Simulation summary

Crystal & Space group & Method & Estimated energy of Ce³⁺'s lowest 4f-5d absorption [eV] \\
\hline
NaLa2Al3Hf2O12 & #142 & PBEsol ΔSCF, scaled to measurement & 2.96 \\